According to r2SCAN meta-GGA, Zr3Si3N8 (R3) ((0001) plane strained biaxially by -2.4%) has a volume per atom of 11.4 A^3/atom. According to SevenNet-0 (machine-learned potential), AlB3N2Sb2 (P3m1) has a lowest optical phonon frequency at Γ (imaginary shown as negative) of -433.6 cm^-1. At the DFT (PBE) level, ordered Sn0.25Ge0.25Si0.5P (I-4) shows an enthalpy of formation of 0.07 eV atom⁻¹. According to LAK, Sn2ZrTiO6 (P4mm) has an enthalpy of formation of -2.61 eV atom⁻¹. At the DFT-LDA level, GaAlSb2 (P-4m2) shows a theoretical min. direct gap of 0.517 eV. At the DFT (PBEsol) level, Al2O3 (R-3) shows an enthalpy of formation of -3.08 eV atom⁻¹. Measurements on Al2O3 (α, R-3c) find a formation enthalpy of -1675.7 kJ/mol. At the DFT-LDA level, Na2MgSe2 (Ibam) (under uniaxial strain of +1.2% in the [001] direction) shows an E_strained − E_unstrained of 0.374 meV atom⁻¹ and a uniaxial normal stress (compression negative) of 0.411 GPa. At the PBEsol+D3(BJ) level, ScGaO3 (R32) (8 GPa) shows a volume per atom of 10.1 A^3/atom. According to PBE+D3(BJ), MnBi2Te4 (R-3m) (under uniaxial strain of -3% in the [11-20] direction) has a unit-cell edge length c of 40.81 angstrom, a ρ_calc of 7.743 g/cc, an average nearest-neighbor distance of 2.954 angstrom, a shortest bond length from Te to its first coordination sphere of 2.858 angstrom, a maximum first-shell bond length around tellurium of 3.046 angstrom and an average transverse strain of 0.955 %. In the lab, unstrained MnBi2Te4 (R-3m) shows a = 4.334, c = 40.931 Å (room-temperature powder XRD). According to DFT (PBEsol), ordered GaP0.5As0.5 (P3m1) has a lowest optical phonon frequency at Γ (imaginary shown as negative) of 63.71 cm^-1. According to PET-OMat-S+D3(BJ) (machine-learned potential), ordered Ge0.25Si0.75O2 (C2) ((001) plane strained biaxially by -1.5%) has a volume per atom of 13.6 A^3/atom. According to WC, Ru2CoNi (Pmm2) has a magnetic moment of 0.41 μB/atom. According to SevenNet-0 (machine-learned potential), Ca2ZnO2Cl2 (I4/mmm) has a bulk modulus B of 63 GPa. At the WC level, ScTiCo4 (F-43m) (in the ScZrCo4 lattice) shows a magnetic moment of 0.39 μB/atom. According to rev-vdW-DF2, MgGeO2 (Cmc2_1) has a theoretical band gap of 1.84 eV. According to SevenNet-0 (machine-learned potential), LaGeAlTiO6 (F-43m) has a volume per atom of 11.3 A^3/atom.